| Crystal | Symmetry | Case | Theory | Remark | Result | expt. |
|---|---|---|---|---|---|---|
| ZnTe | P63/mmc | - | GGA-PBE | - | density ρ 6.608 g/cc; mean nearest-neighbour distance 2.894 angstrom; length of lattice vector a 4.088 angstrom; lattice parameter c 6.703 angstrom; average distance from the Zn site to its 8 nearest neighbors 3.009 angstrom | ZnTe (cubic, F-43m): density 5.636 g/cm³ (single crystal, 298 K) |
| BaNb$_2$O$_6$Pb | Fm-3m | - | GGA-PBEsol | - | density ρ 7.774 g/cc; mean nearest-neighbour distance 2.198 angstrom; length of lattice vector a 8.119 angstrom; average distance from the Pb site to its 12 nearest neighbors 2.870 angstrom | - |
| AsFe$_2$O$_6$Sb | R3m | - | GGA-PBE | not the ground state | density ρ 4.800 g/cc; mean nearest-neighbour distance 1.892 angstrom; length of lattice vector a 5.674 angstrom; lattice parameter c 15.05 angstrom; average distance from the Fe site to its 6 nearest neighbors 2.115 angstrom | - |
| Cu3Au-type Ir$_3$Sc | - | - | GGA-PBEsol | doubtful | density ρ 17.46 g/cc | - |
| bcc elemental iron | - | - | GGA-PBE | - | density ρ 8.153 g/cc; mean nearest-neighbour distance 2.454 angstrom; length of lattice vector a 2.833 angstrom; average distance from the Fe site to its 8 nearest neighbors 2.454 angstrom | density 7.874 g/cm³ (at STP), a = 2.87 Å (298 K) |
| cubic spinel cadmium indium oxide | - | +2.25% (110) biaxial strain | GGA-PBE | - | density ρ 6.533 g/cc; mean nearest-neighbour distance 2.223 angstrom; shortest In–X distance (X in the first shell) 2.213 angstrom; distance from In to its farthest first-shell neighbor 2.242 angstrom | unstrained CdIn2O4 (spinel, Fd-3m): density 6.92 g/cm³ (powder) |
| rock-salt scandium monoarsenide | Fm-3m | - | GGA-PBE | - | density ρ 4.814 g/cc; mean nearest-neighbour distance 2.745 angstrom; length of lattice vector a 5.489 angstrom; average distance from the As site to its 6 nearest neighbors 2.745 angstrom | a = 5.487 Å (NaCl type) |
| MoO$_2$Se | P4/mmm | - | GGA-PBE | - | density ρ 4.712 g/cc; mean nearest-neighbour distance 2.055 angstrom; length of lattice vector a 3.776 angstrom; lattice parameter c 5.114 angstrom; average distance from the Mo site to its 4 nearest neighbors 1.888 angstrom | - |
| CeKO$_4$Ti | P4/nmm | - | GGA-PBEsol | - | density ρ 5.043 g/cc; mean nearest-neighbour distance 2.077 angstrom; length of lattice vector a 3.812 angstrom; lattice parameter c 13.19 angstrom; average distance from the Ce site to its 9 nearest neighbors 2.549 angstrom | - |
| ordered Hf$_{0.75}$Ti$_{0.25}$O$_2$ | Pmm2 | - | LDA | - | density ρ 8.577 g/cc; mean nearest-neighbour distance 1.994 angstrom; length of lattice vector a 6.651 angstrom; b lattice parameter 6.661 angstrom; lattice parameter c 6.218 angstrom | - |
| Cu$_4$HN | P-43m | -2.4% (001) biaxial strain | GGA-PBEsol | - | density ρ 7.067 g/cc; mean nearest-neighbour distance 1.655 angstrom; shortest N–X distance (X in the first shell) 1.837 angstrom; distance from N to its farthest first-shell neighbor 1.837 angstrom; perpendicular strain ε$_⊥$ along the (001) normal 4.349 % | - |
| antiperovskite OSnSr$_3$ | - | -3% axial strain in the [110] direction | GGA-PBE | - | density ρ 4.843 g/cc; mean nearest-neighbour distance 2.766 angstrom; shortest Sr–X distance (X in the first shell) 2.556 angstrom; distance from Sr to its farthest first-shell neighbor 2.610 angstrom; strain averaged over the two transverse directions 0.567 % | unstrained OSnSr3 (perovskite type, Pm-3m): density 4.78 g/cm³ |
| AlGaSc$_2$Se$_6$ | R3 | - | GGA-PBE | - | density ρ 4.607 g/cc; mean nearest-neighbour distance 2.604 angstrom; length of lattice vector a 6.607 angstrom; lattice parameter c 18.89 angstrom; average distance from the Se site to its 4 nearest neighbors 2.667 angstrom | - |
| CrN$_2$Ta | Cm | - | GGA-PBEsol | not the ground state | density ρ 9.902 g/cc; mean nearest-neighbour distance 2.058 angstrom; length of lattice vector a 4.138 angstrom; b lattice parameter 4.138 angstrom; lattice parameter c 5.462 angstrom; conventional unit-cell parameter β 110.6 degrees | - |
| chalcopyrite LISe | - | - | GGA-PBE | - | density ρ 4.295 g/cc; mean nearest-neighbour distance 2.588 angstrom; length of lattice vector a 6.044 angstrom; lattice parameter c 11.84 angstrom; average distance from the Li site to its 4 nearest neighbors 2.576 angstrom | a = 5.807, c = 11.81 Å (powder); LiInSe2 (orthorhombic, Pna21): density 4.47 g/cm³ |
| S$_3$Se$_5$Sn$_3$W | P3m1 | - | rev-vdW-DF2 | - | density ρ 6.034 g/cc; mean nearest-neighbour distance 2.624 angstrom; length of lattice vector a 3.687 angstrom; lattice parameter c 24.10 angstrom; average distance from the W site to its 6 nearest neighbors 2.557 angstrom | - |
| α′-Ag$_3$In | - | - | GGA-PBE | - | density ρ 9.576 g/cc; mean nearest-neighbour distance 2.995 angstrom; length of lattice vector a 4.236 angstrom; average distance from the Ag site to its 12 nearest neighbors 2.995 angstrom | a = 4.144 Å (diffraction) |
| S$_2$Se$_2$TaW | P3m1 | - | PBE+D3(BJ) | - | density ρ 8.432 g/cc; mean nearest-neighbour distance 2.480 angstrom; length of lattice vector a 3.288 angstrom; lattice parameter c 12.34 angstrom; average distance from the Ta site to its 6 nearest neighbors 2.516 angstrom | - |
| CdMgO$_3$Sn | P3m1 | - | GGA-PBEsol | - | density ρ 5.487 g/cc; mean nearest-neighbour distance 2.124 angstrom; length of lattice vector a 3.409 angstrom; lattice parameter c 18.25 angstrom; average distance from the Sn site to its 4 nearest neighbors 2.311 angstrom | - |
| PbHfO3 | I4/m | - | GGA-PBEsol | - | density ρ 8.687 g/cc; mean nearest-neighbour distance 2.013 angstrom; length of lattice vector a 12.98 angstrom; lattice parameter c 3.934 angstrom; mean radius of the first coordination shell around the lead site 2.228 angstrom | - |
| SrPbZrHfO6 | Pm | - | GGA-PBE | - | density ρ 7.514 g/cc; mean nearest-neighbour distance 2.161 angstrom; length of lattice vector a 4.221 angstrom; b lattice parameter 4.150 angstrom; lattice parameter c 8.332 angstrom; conventional unit-cell parameter β 90.06 degrees | - |
| Al$_2$CuRh | P2/m | - | GGA-PBEsol | - | density ρ 6.784 g/cc; mean nearest-neighbour distance 2.571 angstrom; length of lattice vector a 4.273 angstrom; b lattice parameter 2.861 angstrom; lattice parameter c 4.705 angstrom; conventional unit-cell parameter β 110.3 degrees | - |
| YCoO$_3$ (yttrium orthocobaltite) | R-3c | - | GGA-PBEsol | - | density ρ 6.517 g/cc; mean nearest-neighbour distance 1.961 angstrom; length of lattice vector a 5.337 angstrom; lattice parameter c 12.14 angstrom; average distance from the Y site to its 9 nearest neighbors 2.456 angstrom | - |
| CaFe$_2$HfO$_6$ | R32 | - | GGA-PBEsol | - | density ρ 6.960 g/cc; mean nearest-neighbour distance 1.962 angstrom; length of lattice vector a 5.327 angstrom; lattice parameter c 12.41 angstrom; average distance from the Ca site to its 3 nearest neighbors 2.252 angstrom | - |
| NaCl-type rubidium iodide | - | - | GGA-PBEsol | - | density ρ 3.626 g/cc; mean nearest-neighbour distance 3.650 angstrom; length of lattice vector a 7.300 angstrom; average distance from the I site to its 6 nearest neighbors 3.650 angstrom | density 3.59 g/cm³, a = 7.341 Å (rock-salt) |
| Al$_4$C$_2$SeTe | R3m | - | GGA-PBEsol | - | density ρ 3.977 g/cc; mean nearest-neighbour distance 2.107 angstrom; length of lattice vector a 3.544 angstrom; lattice parameter c 77.97 angstrom; mean radius of the first coordination shell around the aluminum site 2.031 angstrom | - |
| purple plague (AuAl$_2$) | - | -0.75% axial strain in the [001] direction | GGA-PBEsol | - | density ρ 7.728 g/cc; mean nearest-neighbour distance 2.597 angstrom; shortest Au–X distance (X in the first shell) 2.597 angstrom; distance from Au to its farthest first-shell neighbor 2.597 angstrom; strain averaged over the two transverse directions 0.290 % | unstrained AuAl2 (C1, Fm-3m): density 7.5 g/cm³ |
| BiMgO$_6$Sr$_2$ | Fm-3m | - | GGA-PBE | - | density ρ 5.946 g/cc; mean nearest-neighbour distance 2.224 angstrom; length of lattice vector a 8.260 angstrom; average distance from the Bi site to its 6 nearest neighbors 2.086 angstrom | - |
| Ge5Sn3 | P3m1 | - | GGA-PBE | - | density ρ 5.261 g/cc; mean nearest-neighbour distance 2.583 angstrom; length of lattice vector a 4.309 angstrom; lattice parameter c 14.12 angstrom; average distance from the Sn site to its 4 nearest neighbors 2.695 angstrom | - |
| Al | Fm-3m | - | LDA | - | density ρ 2.820 g/cc; mean nearest-neighbour distance 2.822 angstrom; length of lattice vector a 3.991 angstrom; average distance from the Al site to its 12 nearest neighbors 2.822 angstrom | density 2.699 g/cm³ (99.996% Al), a = 4.04 Å (fcc, 298 K) |
| LaAs | F-43m | - | GGA-PBE | - | density ρ 4.496 g/cc; mean nearest-neighbour distance 2.949 angstrom; length of lattice vector a 6.811 angstrom; shortest La–X distance (X any atom) 2.949 angstrom | - |
| CN$_2$NbTa$_2$ | Cm | Cm ordering, 67% unlike pairs | GGA-PBE | - | density ρ 11.61 g/cc; mean nearest-neighbour distance 2.098 angstrom; length of lattice vector a 10.52 angstrom; b lattice parameter 5.875 angstrom; lattice parameter c 5.302 angstrom; conventional unit-cell parameter β 120.2 degrees | - |